[rVV10] trigonal CdGe2HfO5 (No. 156): E_form = -1.69 eV per atom
[PBE+D3(BJ)] BaPbSn2F8, two-dimensional (2D) nanosheet, +1.5% in-plane biaxial strain: valence band maximum below the vacuum level = 6.02 eV
[LDA] tetragonal BaPbNb2O6 (No. 123), P4/mmm configuration, 67% heteroatomic pairs: DOS within ~0.4 eV of E_F = 0.291 states/eV per atom
[LDA] Ti5TaO10 (Amm2) (remark: doubtful: it includes the strain energy of another functional's geometry): E_form = -3.24 eV per atom
[PBE+D3(BJ)] monoclinic HfVS4 (No. 12), ferromagnetically ordered: E_form = -1.26 eV per atom
[mBJ] orthorhombic Sr2HfTiO6 (No. 25) (remark: doubtful): m_h* (harmonic average over directions) = 1.473 m0
[SevenNet-l3i5 (machine-learned potential)] trigonal HfZr2N3 (No. 164): G_Hill = 124.0 GPa, Young's modulus (Voigt–Reuss–Hill average) = 318.7 GPa, C11 = 413.2 GPa, C12 = 163.7 GPa, C13 = 177.4 GPa, C33 = 363.3 GPa
[SevenNet-0 (machine-learned potential)] Rb2PbO3 (Cmcm), +0.8% uniaxial strain along [100]: strain energy E_s = 0.236 meV atom⁻¹, stress along the uniaxial loading direction (positive for tension) = 0.434 GPa
[PBE+D3(BJ)] cubic ordered GaSb0.75As0.25 (No. 215), +2% [001] uniaxial strain, lateral dimensions fixed: calculated bandgap energy = 0.00 eV [experiment: unstrained GaSb0.75As0.25 (alloy, F-43m): band gap = 0.68 eV (polycrystal, 300 K, optical)]
[MACE-MPA-0 (machine-learned potential)] cubic Li3Ga (No. 225): K_0 = 22 GPa
[WC] rhombohedral BiRuLa2O6 (No. 146), pressure: 10 GPa: calculated bandgap energy = 0.00 eV
[PBEsol] tetragonal YNbO4 (No. 115), pressure: 12 GPa: volume change = -5.680 %
[PBE+D3(BJ)] triclinic BiPF10 (No. 2), (010) in-plane biaxial strain of +1%: cell length a = 5.240 angstrom, b-axis lattice constant = 5.352 angstrom, lattice parameter c = 7.444 angstrom, ρ = 3.883 g cm⁻³, mean nearest-neighbor separation = 1.789 angstrom, minimum distance from Bi to its nearest neighbors = 1.986 angstrom
[HSE06@PBE] Sb3GaSe4Te2, two-dimensional (2D) nanosheet: calculated minimum vertical band gap = 0.947 eV
[r2SCAN] hexagonal PbSe (No. 194) (remark: without LO-TO splitting): maximum zone-center phonon frequency (no LO-TO splitting) = 121 cm-1
[LDA+SOC] MoW2Te6, two-dimensional (2D) nanosheet: valence band maximum below the vacuum level = 4.79 eV
[PBE] orthorhombic VSnS4 (No. 65), pressure: 2 GPa: total magnetic moment per atom = 0.18 μ_B/atom
[PET-OMat-S+D3(BJ) (machine-learned potential)] Ga2SeS (P3m1), +1% uniaxial strain along [11-20]: V/N = 23.1 Å³/atom
[PBE] trigonal InGa2Al3As6 (No. 157): V/N = 24.5 Å³/atom
[PBEsol] β-Sn-type InSb: DOS within ~0.2 eV of E_F = 0.404 states/eV per atom, mean Fermi speed = 12.11 10⁵ m/s
[PBE] tetragonal ordered GeS0.2Te0.8 (No. 139): V/N = 25.9 Å³/atom
[PET-OMat-S+D3(BJ) (machine-learned potential)] monoclinic Li2P3 (No. 12), pressure: 3 GPa: V/N = 16.9 Å³/atom
[PET-OMAD-S (machine-learned potential)] tetragonal PbTiO3 (No. 99), ε_[100] = -1.5%, uniaxial: V/N = 12.7 Å³/atom [experiment: unstrained PbTiO3 (P4mm): volume = 12.67 Å³/atom (158 K, diffraction)]
[PBE] Li2SrNb2O7 (Cmcm), +1.5% biaxial strain in the (001) plane: cell length a = 18.51 angstrom, b-axis lattice constant = 5.718 angstrom, lattice parameter c = 5.569 angstrom, ρ = 4.500 g cm⁻³, mean nearest-neighbor separation = 2.028 angstrom, minimum distance from O to its nearest neighbors = 1.875 angstrom [experiment: Li2SrNb2O7 (Cmcm): a = 18.007, b = 5.598, c = 5.592 Å (diffraction, on the paper's own axes)]